Calculated properties

At the r²SCAN level, RbNiSe2 in I-4m2 shows a volume of 25.5 Å³/atom. According to HSE, RhAl₅ in P-62m has a volume of 15.0 Å³/atom. At the HISS level, In₂Ga₂AlP₅ in I-4m2 shows a theoretical band gap of 2.48 eV. According to HSE, VSn in I4/mmm (remark: doubtful: it includes the strain energy of another functional's geometry) has an energy of formation of -0.08 eV/atom. According to MACE-MPA-0 (machine-learned potential), Ba₂AgAuO₄ in C2/m has a volume of 18.7 Å³/atom. At the r²SCAN level, Sr₂ZrTiO₆ in C2/m (-0.8% (001) biaxial strain) (remark: without LO-TO splitting) shows a top optical phonon of 827 cm-1. According to r²SCAN, Ti₃Cu₂Al in P4/mmm has a resistivity from phonons at 300 K (in the basal plane) of 29.20 μΩ cm, a resistivity from phonons at 300 K (along c) of 47.06 μΩ cm, an electron-phonon coupling constant λ of 0.502 and an electrons' mean free path at 300 K of 3.803 nm. According to PET-MAD-S 1.6 (machine-learned potential), BiAlF₆ in R-3 (under 8 GPa pressure) has a volume of 11.6 Å³/atom. According to HSE06+D3, TeBr3 in Cm (at 1.5 GPa) has a longest distance from Br to its first shell of neighbours of 2.831 Å and a change in volume of -13.41 %. At the LDA level, SrNiP in P-6m2 (on the lattice of SrPtP) (remark: doubtful) shows a net moment of 0.00 μB/atom. According to PET-OMAD-S (machine-learned potential), WPd₃ in I4/mmm has a volume of 14.5 Å³/atom. At the r²SCAN+SOC level, In₂Al₂NSb₃ in P-4m2 shows a volume of 26.5 Å³/atom. At the r²SCAN level, Ti3Ru2CoAl3 in P-62m shows a theoretical band gap of 0.00 eV. According to PET-OMat-S (machine-learned potential), ScRhPt₂ in P4/mmm ([100] axis strained uniaxially by +1%) has a volume of 15.8 Å³/atom. At the r²SCAN level, WRu2Ge in P4/mmm shows a resistivity times mean free path, ρλ (in the basal plane) of 6.765 10⁻¹⁶ Ω m² and a resistivity times mean free path, ρλ (along c) of 12.57 10⁻¹⁶ Ω m². According to PET-OMAD-S (machine-learned potential), NaMgBN₂ in I-4m2 has a bulk modulus of 69 GPa. According to r²SCAN, Ti₂Ta₃ in C2/m (remark: without LO-TO splitting) has a top optical phonon of 218 cm-1. According to PET-MAD-S 1.6+D3(BJ) (machine-learned potential), Rb₂CdZnAs₂ in P-6m2 has an elastic constant C44 of 16.65 GPa, a Poisson's ratio (Hill average) of 0.230, a longitudinal speed of sound in a polycrystal of 3.559 km/s, a transverse speed of sound in a polycrystal of 2.109 km/s and an elastic Debye temperature of 224.9 K. At the B3LYP level, InGa₂AlSb₄ in Amm2 shows a theoretical smallest direct gap of 1.034 eV. According to r²SCAN, Ta₆V₂CrCo₃ in Immm (remark: doubtful) has a net moment of 0.11 μB/atom. At the r²SCAN level, Cd₂Sn₂P₃Sb in C2 (+4.5% (010) biaxial strain) shows a longest distance from Cd to its first shell of neighbours of 2.829 Å and a strain normal to the (010) plane of -5.225 %. According to rVV10, TiTe₃ in P2₁/m (under 8 GPa pressure) has a density of states within about 0.2 eV of the Fermi level of 0.412 states/eV per atom. At the GGA-PBEsol level, MgGa3 in Pm-3m shows a volume of 17.6 Å³/atom. According to PET-OMat-S (machine-learned potential), AlBP₂ in R3m has a lowest optical phonon at the zone centre (negative if imaginary) of 142.6 cm⁻¹, a mean lattice thermal conductivity at 300 K of 61.96 W/(m K), a lattice thermal conductivity across the c axis at 300 K of 59.22 W/(m K), a lattice thermal conductivity along the c axis at 300 K of 67.44 W/(m K) and a mean lattice thermal conductivity at 300 K with a single isotope of each element of 62.70 W/(m K). At the HSE level, NbW₅ in P-3m1 shows an energy of formation of -0.05 eV/atom. At the r²SCAN+D3(BJ) level, KNaCdS₂ in I-4m2 shows a lowest optical phonon at the zone centre (negative if imaginary) of 46.35 cm⁻¹, a mean electronic relative permittivity of 4.203 and a long-wavelength refractive index (mean over directions) of 2.050. According to GGA-PBEsol, Ca₆MgCd₃In₂ in I4mm has an elastic constant C33 of 53.92 GPa, an elastic constant C44 of 35.46 GPa, a Poisson's ratio (Hill average) of 0.202, a longitudinal speed of sound in a polycrystal of 4.066 km/s, a transverse speed of sound in a polycrystal of 2.484 km/s and an elastic Debye temperature of 270.8 K. At the r²SCAN level, BeZn5SSe5 in Pm (at 1.5 GPa) shows a volume of 20.8 Å³/atom. According to PBEsol+DMFT, VPt₅ in Cmmm (in the unit cell of TiPt₅) has a largest lasting moment of a d shell in the paramagnet of 0.816 μB, a largest instantaneous moment of a d shell of 2.019 μB and a mass enhancement of the quasiparticles of 1.326. According to HSE12s, Hf₂N in P-3m1 has a volume of 15.6 Å³/atom. Experimentally, Cu3As (P-3c1) has a volume of 13.48 Å³/atom (diffraction). According to r²SCAN+SOC, Cu₃As in Pm-3m has a volume of 23.2 Å³/atom. According to SevenNet-l3i5 (machine-learned potential), Cs₂PbF₂Cl₂ in I4/mmm (remark: without LO-TO splitting) has a top optical phonon of 185 cm-1.